DFT results

crystal; space group; functional; bulk modulus K [GPa]; measured
BaRu4Sn6; I-42m; r²SCAN; 113; -
Hf2CoAl8; P4/mmm; r²SCAN; 120; -
monoclinic Sc₆Se₅; No. 12; r²SCAN; 78; -
Sc3BO6; Cmc21; r2SCAN+rVV10; 184; -
Ca2Fe7O11; C2/m; r2SCAN+U+rVV10; 175; -
hexagonal CaZnGe; No. 194; r²SCAN; 56; -
trigonal Ni₇SnO₁₆; No. 164; r2SCAN+U+rVV10; 83; -
thenardite-type Cd₂SiO₄; -; r²SCAN; 130; bulk modulus = 119.5 GPa (by diffraction, on a single crystal)